Calculated properties

Task: estimate the CHGNet 0.3.0 (machine-learned potential) result for SiO2 in Imma (-0.8% biaxial strain in the (100) plane) (remark: without LO-TO splitting).
Answer: highest optical phonon frequency at Γ 1226 1/cm
As measured, unstrained SiO2 (P42/mnm) has a highest zone-centre phonon of 966.2 cm⁻¹ (Raman).

Task: estimate the MACE-MPA-0 (machine-learned potential) result for tetragonal FeNiO₂ in P4/mmm (biaxially strained by -1.5% in the (001) plane).
Answer: cell volume per atom 10.1 A^3/atom

Q: What does HSE06@PBE give for InGa2P2As in Imm2?
A: The computed direct gap E_g,dir is 1.162 eV.

Task: estimate the PBE result for cubic Fe₄As in P-43m.
Answer: cell volume per atom 15.4 A^3/atom

Q: What does PBEsol give for Mg3PAs in Pmm2?
A: The a is 4.231 Å, the b-axis lattice constant is 4.334 Å, the unit-cell parameter c is 6.199 Å, the mass density is 2.612 g cm⁻³, the ⟨d_NN⟩ is 2.608 Å and the minimum first-shell coordination distance d_min of As is 2.642 Å.

Task: estimate the PBE result for tetragonal ZrW₃O₈ in P-4m2.
Answer: mass density 8.826 g cm⁻³, ⟨d_NN⟩ 2.015 Å, a 4.009 Å, unit-cell parameter c 9.024 Å and average distance from the W site to its 6 nearest neighbors 2.040 Å

Q: What does PBE give for cubic HfSiO₄ in F-43m (biaxially strained by +1% in the (001) plane)?
A: The mass density is 3.193 g cm⁻³, the ⟨d_NN⟩ is 1.687 Å, the minimum first-shell coordination distance d_min of Hf is 1.940 Å, the maximum distance from Hf to its first-shell neighbors is 1.940 Å and the perpendicular strain ε_⊥ along the (001) normal is -1.546 %.
In experiments on unstrained HfSiO4 (hafnon, zircon type, I41/amd), the density is 7 g/cm³.

Q: What does PBE give for tetragonal HoNi₄In₄Ga₄ in I4/mmm?
A: The cell volume per atom is 17.1 A^3/atom.

Task: estimate the PBE result for orthorhombic ZrVW in Imma (biaxially strained by +1.2% in the (010) plane).
Answer: maximum distance from Zr to its first-shell neighbors 3.284 Å and perpendicular strain ε_⊥ along the (010) normal -1.431 %

Task: estimate the PET-OMat-S (machine-learned potential) result for trigonal CdGaGeH in P3m1.
Answer: cell volume per atom 18.8 A^3/atom

Q: What does PBEsol give for monoclinic Ge₃Si₃N₈ in C2 (+2.4% (010) biaxial strain, out-of-plane dimension fixed)?
A: The computed direct gap E_g,dir is 2.269 eV.

Task: estimate the PBE result for orthorhombic SnO₂ in C222₁.
Answer: electron effective mass m* 0.48 m₀
Experimentally, SnO2 (P42/mnm) has an electron mass of 0.3 m_e (density-of-states).